First-principles data

Co2GeS4 (I-42m)
functional: HSE06
remark: doubtful: it relaxed to a cell whose proportions differ from the given one's by over 8%
theoretical lowest direct band-gap energy E_dir: 3.108 eV
hole effective mass mh* harmonically averaged over directions: 1.855 mₑ
maximum site-projected spin moment: 2.531 Bohr magnetons

Al6As5Sb (P-4m2), P = 2 GPa
functional: r2SCANh
theoretical lowest direct band-gap energy E_dir: 1.841 eV

ZnHfN2 (I4_1/amd)
functional: HSE06
theoretical lowest direct band-gap energy E_dir: 2.888 eV

RbBiSe2 (R-3m), lattice fixed to that of RbBiS2
functional: B3LYP
theoretical lowest direct band-gap energy E_dir: 2.547 eV

YAgSeS (P3m1), under biaxial strain of -0.5% in the (0001) plane
functional: r2SCANh
theoretical lowest direct band-gap energy E_dir: 2.798 eV

Zn6SSe5 (P3m1)
functional: HISS
theoretical lowest direct band-gap energy E_dir: 2.950 eV

CsKNa2Te2 (P-3m1)
functional: HSE06
theoretical lowest direct band-gap energy E_dir: 2.811 eV

Sr4CaTe5 (I4/mmm)
functional: WC
theoretical lowest direct band-gap energy E_dir: 1.683 eV

Cu2MgSiS4 (Pc)
functional: HSE06
theoretical lowest direct band-gap energy E_dir: 3.189 eV
expt.: Cu2MgSiS4 (Pmn21): band gap = 3.2 eV (powder, UV/Vis/NIR diffuse reflectance)

AgBO2 (C2/c)
functional: HSE06+D3
theoretical lowest direct band-gap energy E_dir: 3.276 eV

LuH2Cl (R-3m)
functional: HSE06+D3(BJ)
theoretical lowest direct band-gap energy E_dir: 2.691 eV
hole effective mass mh* harmonically averaged over directions: 0.223 mₑ
isotropic shear modulus μ (Hill approximation): 30.90 GPa
Hill-averaged Young's modulus: 76.31 GPa
second-order elastic constant C11: 162.1 GPa
second-order elastic constant C12: 39.23 GPa

Cd4Zn2S3Se3 (P3m1)
functional: MGGAC
theoretical lowest direct band-gap energy E_dir: 1.848 eV

Li2ZnPbO4 (I-42m)
functional: evGW@r2SCAN
theoretical lowest direct band-gap energy E_dir: 3.092 eV

Ba2Sb2S5 (P2_1/c)
functional: PBEsol
theoretical lowest direct band-gap energy E_dir: 1.436 eV

SrPdO3 (P6_3mc)
functional: PBEsol
theoretical lowest direct band-gap energy E_dir: 1.687 eV

Sr2Ta2O7 (Cmcm), sheared by +3.38% between the [100] and [001] axes
functional: HSE06
theoretical lowest direct band-gap energy E_dir: 4.390 eV
expt.: unstrained Sr2Ta2O7 (Cmcm): band gap = 4.5 eV

Cs3KLi2P2 (Pm)
functional: BEEF-vdW
theoretical lowest direct band-gap energy E_dir: 0.987 eV

chalcopyrite CdSnP2 (I-42d), sheared by +6.75% between the [001] and [100] axes
functional: HSE06
theoretical lowest direct band-gap energy E_dir: 0.896 eV
ΔE vs. the undeformed cell: 16.06 meV atom⁻¹
τ_shear: 2.992 GPa
expt.: unstrained CdSnP2 (I-42d): band gap = 1.17 eV

Li2SrTiO4 (I-42m), on the lattice of Li2BaTiO4
functional: PBEsol+D3(BJ)
theoretical lowest direct band-gap energy E_dir: 4.687 eV

ordered Cd0.2Zn0.8S (R3m)
functional: v2-sregTM
theoretical lowest direct band-gap energy E_dir: 1.808 eV
expt.: Cd0.2Zn0.8S (alloy, F-43m): band gap = 3.25 eV (film, 190 nm, optical absorption)

Mg3ZnSe2Te2 (R3m), on the lattice of Cd3ZnSe2Te2
functional: PBEsol
theoretical lowest direct band-gap energy E_dir: 1.172 eV

Pb2GeSeTe2 (Imm2), on the lattice of Pb2SnSeTe2
functional: HSE06
theoretical lowest direct band-gap energy E_dir: 1.088 eV

MgPbSn2Te4 (P2/m), under biaxial strain of +4.5% in the (001) plane, other dimensions fixed
functional: HSE06
theoretical lowest direct band-gap energy E_dir: 0.868 eV
ΔE vs. the undeformed cell: 36.12 meV atom⁻¹
average in-plane stress (tensile positive): 3.736 GPa

Al3BN2P2 (P-4m2), under biaxial strain of +2.4% in the (001) plane
functional: QSGW
theoretical lowest direct band-gap energy E_dir: 1.996 eV